First-principles data

DFT (PBE) gives zirconium-site hafnium (Hf(Zr)) in Zr2CN (R-3m) (25% Hf doping) a density of states within about 0.4 eV of the Fermi level of 0.248 states/eV per atom. DFT (PBE) predicts that In substituting for Sn in SnGe2Se2Te (P3m1) (1 in 4) has a calculated gap between filled and empty levels of 0.000 eV and a calculated widest gap near the Fermi level of 0.202 eV. DFT (PBEsol) gives the (001) facet of monoclinic hafnium(IV) oxide (P2_1/c) (5.2 Å thin film) an electron affinity of 2.89 eV. Experimentally, HfO2 (phase not stated) has an electron affinity of 2.7 eV. DFT (PBEsol) predicts that the (110) facet of cubic zinc monoselenide (4.0 Å thin film) has an electron affinity of 3.36 eV. When the (110) surface of ZnSe (F-43m) is measured, the electron affinity is 4.12 eV ((110) face, photoemission ionisation energy minus band gap). DFT (PBE) gives the (111) facet of CaF2-type nickel disilicide (15.5 Å thin film) a work function of 4.63 eV. As measured, NiSi2 (Fm-3m) has a work function of 5.03 eV. DFT (PBE) predicts that the (110) facet of Al2NiRu (P4/mmm) (8.5 Å thin film) has a mean distance to the nearest neighbour of 2.506 Å, a distance between the film's outermost nuclei of 6.378 Å and a shortest distance between two atoms of 2.447 Å. DFT (r2SCAN) predicts that RuCo3 (Pm-3m) (remark: doubtful: it includes the strain energy of another functional's geometry) has an energy of formation of 0.12 eV/atom. MACE-MPA-0+D3(BJ) (machine-learned potential) gives In3GaAs2P2 (Amm2) a transverse speed of sound in a polycrystal of 2.261 km/s and an elastic Debye temperature of 255.4 K. B3LYP predicts that Mg4HfTiO8 (P2221) has a calculated widest gap near the Fermi level of 5.559 eV and a calculated gap between filled and empty levels of 5.559 eV. DFT (PBE) gives the (110) facet of B2 PtAl (Pm-3m) (6.5 Å thin film) (remark: doubtful: it includes the strain energy of another functional's geometry) a surface energy of 1.10 J/m2. PET-OMat-S (machine-learned potential) gives GeSn3Si2N8 (Pm) a shear modulus (Hill average) of 51.97 GPa, a Young's modulus (Hill average) of 139.2 GPa, a Poisson's ratio (Hill average) of 0.339, a Vickers hardness (empirical estimate) of 7.848 GPa, a longitudinal speed of sound in a polycrystal of 6.505 km/s and a transverse speed of sound in a polycrystal of 3.212 km/s. PBE+D3(BJ) gives V substituting for W in 2H-WSe2 (P63/mmc) (1 in 8) (remark: doubtful: the moment doesn't fit the electron count, so bands are partly filled on this k-mesh) a calculated widest gap near the Fermi level of 0.632 eV and a calculated gap between filled and empty levels of 0.000 eV. In the lab, WSe2 (P63/mmc) shows a band gap of 1.2 eV (n-type).